Calculated properties

| Compound | Space group | System | Method | Result | experimental value |
|---|---|---|---|---|---|
| Au2PdInSn4 | P2/m, #10 | - | PET-OMat-S (machine-learned potential) | formation energy -0.21 eV per atom | - |
| AlN | P-6m2 | - | r2SCAN+rVV10 | cell volume per atom 11.8 Å3/atom | AlN (P63mc): volume = 10.43 Å³/atom (diffraction) |
| In4Al2P3Sb3 | Cm, #8 | uniaxial strain ∥ [100]: +1.2% | PET-OMat-S (machine-learned potential) | ΔE vs. the undeformed cell 0.813 meV atom⁻¹; uniaxial tensile stress (negative in compression) 0.741 GPa | - |
| MgZnSe2 | P3m1, #156 | - | rSCAN | hole eff. mass (directional harmonic avg.) 0.430 m₀ | - |